Calculated properties

Compound, Symmetry, Theory, Mean atomic volume [Å³ per atom], measured
Mo2In8Ga, P4/mmm, r²SCAN, 24, -
K2NiF5, No. 62, r2SCAN+U, 14, -
Y2WMoB8, No. 26, r²SCAN, 11, -
LuCdF5, No. 15, PBE0, 16, -
Nb2FeOsSb2, No. 115, r²SCAN, 19, -
SrCeCu2O4, No. 12, r2SCAN+U, 17, -
Sr2AgHg2(AsO4)3, No. 142, r²SCAN, 14, -
Ni5SiO8, F-43m, r2SCAN+U, 10, -
LTT Nd2NiO4, -, r2SCAN+U, 13, volume 12.93 Å³/atom (diffraction)
WNi4, I4/m, r²SCAN, 11, volume 11.67 Å³/atom (diffraction)
indium monosulfide, No. 58, r²SCAN, 25, volume 23.29 Å³/atom (diffraction)
braggite PdPt3S4, -, r²SCAN, 17, -
MgZr(BO3)2, No. 148, r²SCAN, 10, -
NaAlSi6O(CN2)4N6, No. 1, PBE0, 14, -
Si2TeS3, P21, r2SCAN+rVV10, 26, -
Cu2NiMnO4, No. 15, r²SCAN, 11, -
Zr4CN3, I4/mmm, GGA-PBEsol, 12, -
SnSb5Te4, I4/mmm, r2SCAN+rVV10, 31, -
Hf4C2NCl2, No. 164, r2SCAN+D4, 15, -
zirconium dibromide, No. 194, r2SCAN+D4, 25, -
Al10As4S9, No. 146, r2SCAN+rVV10, 22, -
CuRhO2, No. 194, r²SCAN, 12, CuRhO2 (R-3m): volume 11.71 Å³/atom (diffraction)
Zr6C5N, No. 12, r²SCAN, 13, -
CsCoO2, No. 63, r2SCAN+U, 22, -
Y2Cu2O5, P-62m, r2SCAN+U, 14, Y2Cu2O5 (Pna21): volume 13.07 Å³/atom (diffraction)
GaGe2SbTe6, P1, r2SCAN+rVV10, 34, -
Nb4CN3, P3m1, GGA-PBEsol, 11, -
LaBiO2Te, No. 63, r2SCAN+rVV10, 21, -
Ba2Fe4OS5, No. 4, r²SCAN, 22, -
LiFe2CrV2O8, Cm, r2SCAN+U, 10, -
SrLaZnTl, No. 216, r²SCAN, 30, -
CuFe2P2N5, No. 36, r2SCAN+rVV10, 10, -